| Formula | Symmetry | Case | Theory | Remark | Result | experimental value |
|---|---|---|---|---|---|---|
| W3VCN | Imm2 | +1.5% biaxial strain in the (010) plane | optB86b-vdW | - | D(E) averaged from about 0.2 eV below to about 0.2 eV above E_F 0.421 states/eV per atom | - |
| tetragonal Al2CuW | P4/mmm | - | LDA+SOC | - | computed bandgap energy 0.00 eV | - |
| ScRhS | F-43m | - | r²SCAN | - | E_form -1.15 eV per atom | - |
| rhombohedral Y2GeC | R-3m | fixed Y2SnC cell | LDA (VWN) | - | computed bandgap energy 0.00 eV | - |
| rhombohedral VN2S6 | R3 | +2.25% isotropic strain within the (0001) plane | HSE06+D3(BJ) | - | mean atomic volume 17.0 Å3/atom | - |
| rhombohedral Mg2PH | R-3m | - | GGA-PBEsol | - | mean atomic volume 14.3 Å3/atom | - |
| tetragonal Zn4PdHf | P4/mmm | - | WC | - | D(E) averaged from about 0.2 eV below to about 0.2 eV above E_F 0.458 states/eV per atom | - |
| Ag4Zn2InGa | Cmmm | -0.75% uniaxial strain along [001] | HSE | - | computed bandgap energy 0.00 eV | - |
| tetragonal PdZr2Sb3 | P-4m2 | - | GGA-PBEsol | - | mean atomic volume 21.8 Å3/atom | - |
| Sr2TiO3F2 | P4/nmm | - | HSE06+BSE | - | E_b^exc of the direct-exciton ground state 1.044 eV; photon energy of the first optically allowed exciton resonance 3.666 eV; index of refraction at 589 nm (excitons included) 1.913 | - |
| hexagonal AgCsS | P-6m2 | - | GGA-PBEsol | - | bulk modulus B 37 GPa | - |
| Na3Ba3P2Sb | P-62m | - | PET-OMat-S (machine-learned potential) | - | E_form -0.79 eV per atom | - |
| tetragonal ordered Sn0.1Ge0.3Si0.6 | I-4m2 | under uniaxial strain of -3% in the [110] direction, other dimensions fixed | PET-MAD-S 1.6 (machine-learned potential) | without LO-TO splitting | top zone-centre optical mode 494 cm^-1 | - |
| Mo2VSi3 | Amm2 | - | GGA-PBEsol | - | D(E) averaged from about 0.2 eV below to about 0.2 eV above E_F 0.624 states/eV per atom | - |
| monoclinic WLuSr2O6 | C2/m | +6.75% shear deformation between [100] and [010] | MS1 | - | D(E) averaged from about 0.2 eV below to about 0.2 eV above E_F 0.355 states/eV per atom | - |
| hexagonal Al2CuNi | P-6m2 | - | SOGGA11 | without LO-TO splitting | top zone-centre optical mode 319 cm^-1 | - |
| trigonal ordered Rb0.5K0.5AgTe | P-3m1 | - | vdW-DF3-opt2 | - | E_form -0.64 eV per atom | - |
| Fr2Rb2CuAg3Te4 | Cm | - | HSE | - | highest phonon frequency at q = 0 for the cell used in the calculation 152.4 cm^-1; enthalpy of mixing ΔH_mix from the P-3m1 end members FrRbAg2Te2 and FrRbCu2Te2 7.656 meV/atom | - |
| gamma′-AlNi3 | Pm-3m | +2.4% isotropic strain within the (110) plane | HSE | without LO-TO splitting | top zone-centre optical mode 327 cm^-1 | - |
| CdInAsS | R3m | - | TASK | - | directionally averaged hole effective mass (harmonic mean) 0.186 m_0 | - |
| cubic Cu4CoTa | F-43m | - | r²SCAN | doubtful: a missing or small moment may come from starting with too little spin, or none | lowest zone-centre optic mode frequency (negative when imaginary) 81.31 cm^-1 | - |
| tetragonal Zn2PbBeS4 | I-42m | - | r²SCAN | - | mean atomic volume 20.8 Å3/atom | - |
| hexagonal AgRbTe | P-6m2 | - | MN15-L | - | computed direct band gap 0.661 eV | - |
| rutile GeO2 | P42/mnm | +1.5% shear strain between [001] and [100] | r²SCAN | without LO-TO splitting | top zone-centre optical mode 853 cm^-1 | unstrained GeO2 (rutile-type, P42/mnm): highest zone-centre phonon 873 cm⁻¹ (300 K, micro-Raman spectroscopy) |